1. Sc3Ni8Ga4 (space group Fm-3m): DFT-r2SCAN cell volume per atom 13 A^3/atom
2. Sr2SBr2 (space group P-3m1): r²SCAN+rVV10 calculated Eg 3.9 eV
3. K2RuF8 (space group C2/m): DFT-r2SCAN cell volume per atom 18 A^3/atom
4. AcPuZrO6 (space group P-31c): DFT-r2SCAN cell volume per atom 16 A^3/atom
5. BaSr4Pd2 (space group Ima2): DFT-r2SCAN Ba-5d N(EF) per eV per Ba atom 0.89, Sr-4d N(EF) per eV per Sr atom 0.57, Pd-4d N(EF) per eV per Pd atom 0.066
6. Li2HgMnCl6 (space group R3): r²SCAN+U shortest Li–Cl distance 2.50 angstrom, shortest Mn–Cl distance 2.50 angstrom, shortest Hg–Cl distance 2.59 angstrom
7. KTiS2 (space group R-3m): DFT-r2SCAN number of 3p electrons per potassium atom in filled states 6.0, occupied K 3p band center relative to the Fermi level -15.24 eV, number of 3d electrons per titanium atom in filled states 2.6, occupied Ti 3d band center relative to the Fermi level -2.93 eV, number of 3p electrons per sulfur atom in filled states 4.9, occupied S 3p band center relative to the Fermi level -3.89 eV
8. ZnGa4As4S (space group R3m): DFT-r2SCAN electron eff. mass (ab plane) 0.079 m_e, electron mass parallel to the c-axis 0.091 m_e
9. Ba6Si2O (space group P21/c): DFT-r2SCAN shortest Ba–O distance 2.72 angstrom, shortest Ba–Si distance 3.29 angstrom
10. scheelite-type LiYMo2O8 (space group I-4): DFT-r2SCAN cell volume per atom 12 A^3/atom [observed: LiYMo2O8 (P-1): volume 13.00 Å³/atom (diffraction)]
11. AgZrSnS4 (space group Imma): DFT-r2SCAN unscreened intraband plasma energy 2.42 eV, lowest of the three principal unscreened plasma energies 1.77 eV, energy of the lowest plasmon mode 0.94 eV, energy width of the transparent range above the plasmon 0.24 eV, total solar absorptance of an opaque surface 70 %, luminous transmittance T_lum for a 10 nm thin film 61 %
12. Hg3Te2Se (space group Imm2): r²SCAN+rVV10 C44 19.6 GPa, C55 19.1 GPa, C66 7.1 GPa
13. Sr6P2NCl3 (space group C2/m): r²SCAN+rVV10 electron band mass 0.55 m_e
14. Li5CoH8 (space group Cmmm): DFT-r2SCAN mh* (∥ c) 5.1 m_e, a-axis hole mass mh,a 5.4 m_e, b-axis hole mass mh,b 7.5 m_e
15. Cs2KSnBr6 (space group I4/m): DFT-HSE06 calculated Eg 0.7 eV
16. Cs3Zr7BCl20 (space group R-3c): r²SCAN+rVV10 shortest Zr–B distance 2.31 angstrom, shortest Zr–Cl distance 2.37 angstrom, shortest Cs–Cl distance 3.51 angstrom